First-principles data

monoclinic ordered CoGe0.5Si0.5 (P21, No. 4), (001) facet, 9.0 Å thick by DFT-PBE (remark: doubtful: it includes the strain energy of another functional's geometry) → surface energy 1.77 J/m²
CsNa3 (P4/mmm) by MACE-MPA-0 (machine-learned potential) → volume 53.1 Å³ per atom
tetragonal GeSiW (I4mm, No. 107), (100) facet, 4.9 Å thick by DFT (LDA) (remark: doubtful: it includes the strain energy of another functional's geometry) → surface energy 2.39 J/m²
orthorhombic ordered RhSi0.5Ge0.5 (Pmc21, No. 26), (010) facet, 6.4 Å thick by DFT-r2SCAN → work function 4.38 eV
cubic Cu (copper) (Fm-3m, No. 225) by EAM (force field) → volume 11.8 Å³ per atom; vs experiment: volume = 11.60 Å³/atom (diffraction)
monoclinic N5Nb3PTa3 (C2, No. 5) by PET-OMat-S (machine-learned potential) → volume 11.9 Å³ per atom
Al2SeS (P63mc) by PBEsol+D3(BJ) → hole mass (harmonic mean over directions) 0.433 m_e
orthorhombic ruthenium diboride by DFT-PBEsol → density of states within about 0.4 eV of the Fermi level 0.238 states/eV per atom